First-principles data

| Compound | Space group | System | Functional | Remark | Result | experimental value |
|---|---|---|---|---|---|---|
| Pb2Zn2SSe3 | R3m | - | LDA+U | - | m_h* (harmonic average over directions) 0.603 m_0 | - |
| LiZrPd2 | P63/mmc | - | DFT (PBEsol) | - | elastic stiffness constant C33 242.3 GPa; elastic stiffness constant C44 44.03 GPa; Hill-averaged Poisson ratio 0.340; polycrystalline P-wave velocity 4.809 km s⁻¹; shear sound speed (polycrystalline) 2.365 km s⁻¹; Debye temperature (elastic) 312.3 K | - |
| Rb2KYF6 | Fm-3m | - | B3LYP | - | calculated direct band gap 8.348 eV; median optical transition energy 18.27 eV | - |
| TaSe2 | R3m | at 6 GPa | HSE12s | - | electronic density of states near the Fermi level (within about 0.2 eV) 0.625 states/eV per atom; Fermi velocity averaged over the Fermi surface 3.474 10⁵ m/s | - |
| Hf2TiMoN2 | Amm2 | - | DFT (PBEsol) | - | V/N 13.5 Å³ per atom | - |
| LiBi2NbO6 | R3 | - | DFT (r2SCAN) | - | V/N 13.3 Å³ per atom | - |
| TeAsI | C2/m | - | GW (G0W0 from PBE) | - | calculated direct band gap 1.356 eV | - |
| Ag2Cu2AlInGa2Se4Te4 | C2 | -1% biaxial strain in the (100) plane | DFT (r2SCAN) | - | V/N 26.5 Å³ per atom | - |
| C14H10 | P21 | - | PBEsol+D3(BJ) | - | m_h* (harmonic average over directions) 2.335 m_0 | - |
| MgGe2 | I4/mmm | - | LDA (VWN) | - | calculated energy gap 0.00 eV | - |
| MgScIr4 | F-43m | - | DFT (LDA) | - | calculated energy gap 0.00 eV | - |
| VGaF3 | Pm-3m | - | hybrid DFT (HSE06) | - | magnetic moment 0.00 μB/atom | - |
| P4S9 | P21/c | +1% uniaxial strain along [100] | r2SCAN+D4 | - | V/N 25.3 Å³ per atom | unstrained P4S9 (P21/c): volume 25.03 Å³/atom (diffraction) |
| HfSi3C2Ge2 | P-4m2 | - | SevenNet-l3i5 (machine-learned potential) | - | E_form 0.04 eV atom⁻¹ | - |
| PtCuAl | Imma | - | r2SCAN+rVV10 | - | electronic density of states near the Fermi level (within about 0.2 eV) 0.366 states/eV per atom | - |
| Sc2MnAgC | P4/mmm | - | SOGGA | not the ground state; doubtful: it includes the strain energy of another functional's geometry | E_form -0.32 eV atom⁻¹ | - |